Simulation summary

With r²SCAN, we obtain for La3Al5SiO14 in No. 143 a formation energy per atom of -3.46 eV per atom.
Calculations on CaTaO2N (calcium tantalum oxynitride) in No. 19 with HSE06+D3 yield a theoretical smallest direct gap of 2.80 eV, a theoretical band gap with SOC of 2.74 eV, a ρ_calc of 7.44 g/cm³ and a formation energy ΔEcp relative to the most competing phases of 15 meV/atom. When CaTaO2N (orthorhombic perovskite, Pnma) is measured, the band gap is 2.4 eV (powder, diffuse reflectance). When CaTaO2N (perovskite, Pnma) is measured, the band gap is 2.4 eV.
With HSE06, we obtain for La2MgTe3Se in No. 62 a theoretical smallest direct gap of 2.55 eV, a ρ_calc of 4.85 g/cm³ and a formation energy ΔEcp relative to the most competing phases of 76 meV/atom.
Calculations on BiO2 in C2/c with r2SCAN+rVV10 yield a formation energy per atom of -1.18 eV per atom.